Compound & Space group & Case & Theory & Result & lab value \\
\hline
Mg2Si & Fm-3m & -1% biaxial strain in the (110) plane & DFT (r2SCAN) & density 2.043 g/cm³; mean distance to the nearest neighbour 2.715 Å; shortest distance from Mg to its first shell of neighbours 2.715 Å; longest distance from Mg to its first shell of neighbours 2.736 Å; strain normal to the (110) plane 0.395 % & unstrained Mg2Si (Fm-3m): density 2 g/cm³ (300 K, X-ray) \\
NiIn2 & I4/mcm & - & DFT (PBEsol) & density 8.828 g/cm³; mean distance to the nearest neighbour 2.702 Å; lattice constant a 6.336 Å; lattice constant c 5.405 Å; mean distance from the Ni site to its 10 nearest neighbours 2.702 Å & - \\
Bi2SrO6 & P-31m & - & DFT (PBEsol) & density 6.929 g/cm³; mean distance to the nearest neighbour 2.170 Å; lattice constant a 5.581 Å; lattice constant c 5.345 Å; mean distance from the Bi site to its 6 nearest neighbours 2.123 Å & a = 5.541, c = 5.34 Å (diffraction) \\
LiNi2Si & Fm-3m & - & DFT (PBEsol) & density 6.148 g/cm³; mean distance to the nearest neighbour 2.373 Å; lattice constant a 5.481 Å; mean distance from the Ni site to its 8 nearest neighbours 2.373 Å & - \\
ScBr3 & Pm-3m & - & DFT (r2SCAN) & density 3.210 g/cm³; mean distance to the nearest neighbour 2.640 Å; lattice constant a 5.281 Å; mean distance from the Br site to its 2 nearest neighbours 2.640 Å & ScBr3 (FeCl3 type, R-3): density 3.93 g/cm³ (298 K) \\
2H delafossite AlCuO2 & - & - & DFT (PBEsol) & density 5.134 g/cm³; mean distance to the nearest neighbour 1.867 Å; lattice constant a 2.848 Å; lattice constant c 11.28 Å; mean distance from the Al site to its 6 nearest neighbours 1.907 Å & a = 2.858, c = 11.293 Å (diffraction); AlCuO2 (rhombohedral, R-3m): density 5.104 g/cm³ (X-ray) \\
GaInSb2N4 & I-4 & - & DFT (PBEsol) & density 6.409 g/cm³; mean distance to the nearest neighbour 2.076 Å; lattice constant a 5.028 Å; lattice constant c 9.922 Å; mean distance from the Sb site to its 4 nearest neighbours 2.266 Å & - \\
RuWHfC & P-6m2 & - & DFT (r2SCAN) & density 14.32 g/cm³; mean distance to the nearest neighbour 2.314 Å; lattice constant a 3.054 Å; lattice constant c 13.65 Å; mean distance from the Ru site to its 12 nearest neighbours 2.906 Å & - \\
Ga3AlN4 & I-42m & - & DFT (PBEsol) & density 5.445 g/cm³; mean distance to the nearest neighbour 1.913 Å; lattice constant a 4.467 Å; lattice constant c 8.931 Å; mean distance from the N site to its 4 nearest neighbours 1.934 Å & - \\
HfZr2CN2 & P-3m1 & - & DFT (r2SCAN) & density 9.035 g/cm³; mean distance to the nearest neighbour 2.271 Å; lattice constant a 3.264 Å; lattice constant c 7.989 Å; mean distance from the Hf site to its 6 nearest neighbours 2.250 Å & - \\
ZnBeS2 & P-4m2 & - & DFT (PBEsol) & density 3.464 g/cm³; mean distance to the nearest neighbour 2.170 Å; lattice constant a 3.589 Å; lattice constant c 5.156 Å; mean distance from the Be site to its 4 nearest neighbours 2.128 Å & - \\
BPSe4 & I-4 & - & DFT (PBEsol) & density 4.449 g/cm³; mean distance to the nearest neighbour 2.085 Å; lattice constant a 5.613 Å; lattice constant c 8.475 Å; mean distance from the Se site to its 2 nearest neighbours 2.150 Å & - \\
ZnPbS2 & P-4m2 & - & DFT (r2SCAN) & density 5.290 g/cm³; mean distance to the nearest neighbour 2.488 Å; lattice constant a 4.058 Å; lattice constant c 6.418 Å; mean distance from the Pb site to its 4 nearest neighbours 2.833 Å & - \\
Al2GaN2As & I-4m2 & - & DFT (PBEsol) & density 4.440 g/cm³; mean distance to the nearest neighbour 2.030 Å; lattice constant a 3.394 Å; lattice constant c 14.71 Å; mean distance from the N site to its 4 nearest neighbours 1.978 Å & - \\
Ga2S3 & R-3c & - & DFT (PBEsol) & density 4.362 g/cm³; lattice constant a 6.124 Å; lattice constant c 16.57 Å; mean distance from the Ga site to its 6 nearest neighbours 2.455 Å & Ga2S3 (Cc): density 3.6 g/cm³ \\
AgIr3 & P4/mmm & - & DFT (PBEsol) & density 19.36 g/cm³; mean distance to the nearest neighbour 2.683 Å; lattice constant a 2.726 Å; lattice constant c 7.902 Å; mean distance from the Ir site to its 12 nearest neighbours 2.729 Å & - \\
Na & Im-3m & - & DFT (PBEsol) & density 1.051 g/cm³; mean distance to the nearest neighbour 3.613 Å; lattice constant a 4.172 Å; mean distance from the Na site to its 8 nearest neighbours 3.613 Å & density 0.97 g/cm³ (at STP), a = 4.3 Å (298 K) \\
ordered Ga0.5Al0.5Sb & R-3m & - & DFT (PBEsol) & density 6.106 g/cm³; mean distance to the nearest neighbour 2.839 Å; lattice constant a 3.999 Å; lattice constant c 20.04 Å; mean distance from the Sb site to its 6 nearest neighbours 2.850 Å & - \\
Sc2Al5Rh & I4/mmm & - & DFT (PBEsol) & density 4.174 g/cm³; mean distance to the nearest neighbour 2.831 Å; lattice constant a 5.661 Å; lattice constant c 8.137 Å; mean distance from Rh to its 12 nearest neighbours 2.846 Å; mean distance from Al to its 12 nearest neighbours 2.846 Å & - \\
cubic Ca3PCl3 & - & +3% biaxial strain in the (001) plane & DFT (PBEsol) & density 2.281 g/cm³; mean distance to the nearest neighbour 2.807 Å; shortest distance from P to its first shell of neighbours 2.792 Å; longest distance from P to its first shell of neighbours 2.897 Å; strain normal to the (001) plane -0.757 % & - \\
antifluorite Li2Se & - & - & DFT (PBEsol) & density 2.933 g/cm³; mean distance to the nearest neighbour 2.575 Å; lattice constant a 5.946 Å; mean distance from the Se site to its 8 nearest neighbours 2.575 Å & density 2.91 g/cm³, a = 6.02 Å (anti-fluorite, 298 K) \\
cubic BiLi3 & - & - & DFT (PBEsol) & density 5.201 g/cm³; mean distance to the nearest neighbour 2.878 Å; lattice constant a 6.645 Å; mean distance from the Bi site to its 8 nearest neighbours 2.878 Å & density 4.98 g/cm³ (cubic), a = 6.721 Å (cubic BiF3 type) \\
CsCl-type CdCa & - & - & DFT (PBEsol) & density 4.726 g/cm³; mean distance to the nearest neighbour 3.265 Å; lattice constant a 3.770 Å; mean distance from the Ca site to its 8 nearest neighbours 3.265 Å & a = 3.83 Å (bcc) \\
NbTi2HfN4 & P-6m2 & - & DFT (PBEsol) & density 8.661 g/cm³; mean distance to the nearest neighbour 2.150 Å; lattice constant a 2.985 Å; lattice constant c 10.51 Å; mean distance from the Ti site to its 6 nearest neighbours 2.144 Å & - \\
β-Li3N & P63/mmc & - & DFT (r2SCAN) & density 1.714 g/cm³; mean distance to the nearest neighbour 2.046 Å; lattice constant a 3.524 Å; lattice constant c 6.275 Å; mean distance from the N site to its 11 nearest neighbours 2.185 Å & a = 3.552, c = 6.311 Å (powder, 293 K); Li3N (hexagonal, P6/mmm): density 1.27 g/cm³ (298 K) \\
wurtzite MgO & P63mc & - & DFT (PBEsol) & density 2.824 g/cm³; mean distance to the nearest neighbour 1.975 Å; lattice constant a 3.302 Å; lattice constant c 5.019 Å; mean distance from the Mg site to its 4 nearest neighbours 1.980 Å & MgO (magnesia, Fm-3m): density 3.58 g/cm³ \\
zinc-blende ZnS & F-43m & -3% uniaxial strain along [001] & DFT (PBEsol) & density 4.237 g/cm³; mean distance to the nearest neighbour 2.316 Å; shortest distance from S to its first shell of neighbours 2.316 Å; longest distance from S to its first shell of neighbours 2.316 Å; mean transverse strain 1.162 % & unstrained ZnS (sphalerite, F-43m): density 4.1 g/cm³ \\
TlGaSe2 & I4/mcm & - & DFT (PBEsol) & density 7.100 g/cm³; mean distance to the nearest neighbour 2.630 Å; lattice constant a 7.952 Å; lattice constant c 6.391 Å; mean distance from Ga to its 4 nearest neighbours 2.441 Å & density 6.72 g/cm³ (TlSe type, high-pressure form II, directly measured density), a = 8.053, c = 6.417 Å (TlSe type, high-pressure form II, X-ray diffraction) \\
Ag3LiBr4 & Pm-3m & - & DFT (PBEsol) & density 6.004 g/cm³; mean distance to the nearest neighbour 2.822 Å; lattice constant a 5.644 Å; mean distance from Ag to its 6 nearest neighbours 2.822 Å; mean distance from Li to its 6 nearest neighbours 2.822 Å & - \\
A15 IrV3 & Pm-3n & - & DFT (PBEsol) & density 10.83 g/cm³; mean distance to the nearest neighbour 2.435 Å; lattice constant a 4.730 Å; mean distance from the V site to its 14 nearest neighbours 2.749 Å & a = 4.788 Å (A15) \\
rocksalt AgBr & - & - & DFT (r2SCAN) & density 6.449 g/cm³; mean distance to the nearest neighbour 2.891 Å; lattice constant a 5.783 Å; mean distance from the Br site to its 6 nearest neighbours 2.891 Å & density 6.47 g/cm³ (single crystal, 293 K), a = 5.774 Å (fcc) \\
B2 TiRu & Pm-3m & -0.5% biaxial strain in the (001) plane & DFT (PBEsol) & density 8.811 g/cm³; mean distance to the nearest neighbour 2.632 Å; shortest distance from Ti to its first shell of neighbours 2.632 Å; longest distance from Ti to its first shell of neighbours 2.632 Å; strain normal to the (001) plane 0.327 % & - \\